We ran revPBE on Ag7AsS6 (P213) and found that its atomic volume is 22.6 Å³ per atom. In experiments on Ag7AsS6 (P213), the volume is 20.52 Å³/atom (diffraction).

When TlAsSe2 (#14) is calculated with MS2, the atomic volume is 27.8 Å³ per atom. Measurements on TlAsSe2 (P21/c) find a volume of 27.29 Å³/atom (293 K, diffraction).

We ran HSE06 hybrid DFT on Tl4Nb2S11 (#2) and found that its atomic volume is 28.0 Å³ per atom. Experiment gives it a volume of 25.44 Å³/atom (diffraction).

We ran optB86b-vdW on NaBa2Cu3S5 (#12) and found that its atomic volume is 21.0 Å³ per atom. Measurements on it find a volume of 21.12 Å³/atom (150 K, diffraction).

We ran r²SCAN+D3 on RbH2PO4 (#122) and found that its atomic volume is 12.7 Å³ per atom. In experiments on RbH2PO4 (Fdd2), the volume is 13.04 Å³/atom (diffraction).

When LaRu4Sb12 (#204) is calculated with DFT (PBE), the atomic volume is 24.4 Å³ per atom.

We ran RPBE on α-MnSO4 and found that its atomic volume is 13.3 Å³ per atom. Experiment gives it a volume of 12.09 Å³/atom (diffraction).

When BaNd2Ti3O10 (#11) is calculated with revPBE+D3, the atomic volume is 13.1 Å³ per atom. In experiments on it, the volume is 12.99 Å³/atom (diffraction).

We ran r²SCANh on HgCdSBr (#65) and found that its atomic volume is 27.7 Å³ per atom.

When MnIrSn (#216) is calculated with DFT-LDA, the atomic volume is 17.9 Å³ per atom. Experimentally, it has a volume of 19.69 Å³/atom (diffraction).

When yttrium gallium garnet (Y3Ga5O12) is calculated with MS2, the atomic volume is 11.6 Å³ per atom. When Y3Ga5O12 (Ia-3d) is measured, the volume is 11.55 Å³/atom (diffraction).

When Cu3N (#221) is calculated with DFT (PBE), the atomic volume is 14.0 Å³ per atom. In the lab, it shows a volume of 13.87 Å³/atom (diffraction).

When α-Nb2C (#62) is calculated with vdW-DF-cx, the atomic volume is 13.8 Å³ per atom.

When beta-PbO2 is calculated with r2SCAN meta-GGA, the atomic volume is 14.1 Å³ per atom. Experiment gives it a volume of 13.87 Å³/atom (diffraction).

We ran optB88-vdW on rubidium-intercalated graphite (RbC8) and found that its atomic volume is 13.4 Å³ per atom.

When ScSI (#59) is calculated with PBE0, the atomic volume is 32.9 Å³ per atom.

When hcp Y is calculated with MS2, the atomic volume is 33.3 Å³ per atom. As measured, it has a volume of 33.01 Å³/atom (diffraction).

We ran AFQMC on rock-salt SrO (#225) (geometry: r2SCAN) (remark: in a supercell of 8 atoms, carried to the infinite crystal by the RPA) and found that its atomic volume is 17.1 Å³ per atom. In the lab, it shows a volume of 17.01 Å³/atom (diffraction).

When NiNb2O6 (#60) is calculated with rev-vdW-DF2, the atomic volume is 11.1 Å³ per atom. When it is measured, the volume is 11.16 Å³/atom (diffraction).

We ran revPBE+D3 on B2 TmZn and found that its atomic volume is 20.7 Å³ per atom. Experimentally, it has a volume of 21.70 Å³/atom (diffraction).

When Fe2P-type Ni2P is calculated with BLYP, the atomic volume is 11.9 Å³ per atom. As measured, it has a volume of 11.17 Å³/atom (diffraction).

We ran optB88-vdW on α-InCl (P213) and found that its atomic volume is 29.6 Å³ per atom. In experiments on it, the volume is 29.56 Å³/atom (diffraction).

When BaCuTeF (#129) is calculated with rev-vdW-DF2, the atomic volume is 22.7 Å³ per atom.

We ran MS2 on B2 NiGa (Pm-3m) and found that its atomic volume is 11.8 Å³ per atom. Experiment gives it a volume of 12.02 Å³/atom (diffraction).